{"formula": "Mg2CdZn3Se6", "sg": "P3m1", "case": "-0.5% biaxial strain in the (11-20) plane", "xc": "PBE0@PBE", "calculated min. direct gap [eV]": 2.801}
{"formula": "Li2ZrMoO6", "sg": "R3", "xc": "DFT (PBEsol)", "directionally averaged hole effective mass (harmonic mean) [mₑ]": 2.018}
{"formula": "Ga4As3", "sg": "R-3m", "xc": "DFT (PBEsol)", "density [g/cm^3]": 6.329, "mean nearest-neighbor separation [Å]": 2.606, "cell parameter a [Å]": 3.792, "cell length c [Å]": 31.83, "average first-shell bond length around the Ga site [Å]": 2.641}
{"formula": "MoCoSi4", "sg": "R-3m", "case": "at 1.5 GPa", "xc": "DFT (PBEsol)", "near-Fermi-level density of states (DOS, window half-width ≈ 0.2 eV) [states/eV per atom]": 0.412}
{"formula": "TaVN2", "sg": "P-6m2", "xc": "PET-OMat-S (machine-learned potential)", "mean atomic volume [Å3/atom]": 10}
{"formula": "D023 zirconium trialuminide", "xc": "DFT-LDA", "near-Fermi-level density of states (DOS, window half-width ≈ 0.2 eV) [states/eV per atom]": 0.271}
{"formula": "hexagonal close-packed platinum", "xc": "GFN1-xTB (tight binding)", "remark": "doubtful: it relaxed to a cell whose proportions differ from the given one's by over 8%", "mean atomic volume [Å3/atom]": 18, "expt.": "Pt (Fm-3m): volume = 15.09 Å³/atom (diffraction)"}
{"formula": "coesite (SiO2)", "sg": "C2/c", "case": "-1.5% biaxial strain in the (001) plane", "xc": "MACE-MPA-0 (machine-learned potential)", "E_strain [meV/atom]": 3.605, "average of the two in-plane principal stresses (tension taken as positive) [GPa]": -3.296}
{"formula": "GeSi2C2Sn", "sg": "P3m1", "xc": "optB88-vdW", "calculated bandgap [eV]": 0.0}
{"formula": "ZrSnS2Se2", "case": "sheet, -1.5% biaxial strain in its plane", "xc": "SCAN", "remark": "doubtful", "work function [eV]": 6.2}
{"formula": "Zn2NCl", "sg": "P3m1", "case": "+1% biaxial strain in the (0001) plane", "xc": "PET-MAD-S 1.6+D3(BJ) (machine-learned potential)", "remark": "without LO-TO splitting", "maximum zone-center phonon frequency (no LO-TO splitting) [cm-1]": 641}
{"formula": "ScGaAl2N4", "sg": "Cm", "xc": "DFT (PBE)", "electron effective mass m* [mₑ]": 0.28}
{"formula": "ZnPbO2", "sg": "P4mm", "xc": "HSE06@PBE", "calculated bandgap [eV]": 3.0}
{"formula": "NiCu2Zn", "sg": "P4/mmm", "case": "-3% uniaxial strain along [001]", "xc": "PET-OMAD-S (machine-learned potential)", "mean atomic volume [Å3/atom]": 11, "expt.": "unstrained NiCu2Zn (P4/mmm): volume = 12.01 Å³/atom (diffraction)"}
{"formula": "Sr3CaSe4", "sg": "Cmmm", "case": "-2.4% biaxial strain in the (001) plane", "xc": "DFT (PBE)", "remark": "without LO-TO splitting", "maximum zone-center phonon frequency (no LO-TO splitting) [cm-1]": 196}
{"formula": "Sb2Te3", "case": "sheet", "xc": "HSE06 hybrid DFT", "calculated bandgap [eV]": 1.0}
{"formula": "cubic perovskite CaMoO3", "sg": "Pm-3m", "xc": "PET-OMat-S (machine-learned potential)", "mean atomic volume [Å3/atom]": 13, "expt.": "CaMoO3 (Pnma): volume = 11.84 Å³/atom (diffraction)"}
{"formula": "Ca3ScMnO6", "sg": "C2/c", "xc": "r2SCAN meta-GGA", "max. atomic spin moment m_s [Bohr magnetons]": 3.630}
{"formula": "CaF2-type nickel disilicide", "case": "+2.4% biaxial strain in the (001) plane, other dimensions held", "xc": "DFT-LDA", "lowest zone-centre optic mode frequency (negative when imaginary) [cm-1]": 280.4}
{"formula": "LuYAl2O6", "sg": "P4/mmm", "xc": "r²SCAN+rVV10", "calculated bandgap [eV]": 3.5}
{"formula": "Mg2Cr3AlO8", "sg": "C2/m", "xc": "PBE+U", "formation energy from the elements [eV/atom]": -2.8}
{"formula": "BN", "sg": "Fmm2", "case": "+3% biaxial strain in the (010) plane", "xc": "GFN1-xTB (tight binding)", "E_strain [meV/atom]": 51.17, "average of the two in-plane principal stresses (tension taken as positive) [GPa]": 27.54}
{"formula": "GeSb2S4", "sg": "R3m", "case": "+1% uniaxial strain along [0001], other dimensions held", "xc": "rVV10", "calculated bandgap [eV]": 0.2}
{"formula": "Ti4CN3", "sg": "R-3m", "case": "-4.5% biaxial strain in the (0001) plane, other dimensions held", "xc": "GFN1-xTB (tight binding)", "E_strain [meV/atom]": 72.55, "average of the two in-plane principal stresses (tension taken as positive) [GPa]": -31.08}